Calculated properties

LaPd3Al2 (space group P6/mmm) / r2SCAN / volume: 18 Å3/atom
LiBa2Y2Os6Si6 (space group I4/mmm) / r2SCAN / volume: 21 Å3/atom
Pd3Cd (space group P6_3/mmc) / r2SCAN / volume: 16 Å3/atom
ScTi6N9 (space group R-3) / r2SCAN / volume: 11 Å3/atom
antiperovskite La3InN (space group Pm-3m) / PBEsol / volume: 26 Å3/atom; vs experimental value: volume = 26.96 Å³/atom (diffraction)
MgRh2Sn2 (space group P-3m1) / HSE06 / volume: 18 Å3/atom
Pr2Ti3O9 (space group C2) / r2SCAN / volume: 12 Å3/atom
SrO2 (space group P2/c) / r²SCAN+U+rVV10 / volume: 14 Å3/atom; vs experimental value: SrO2 (I4/mmm): volume = 13.76 Å³/atom (diffraction)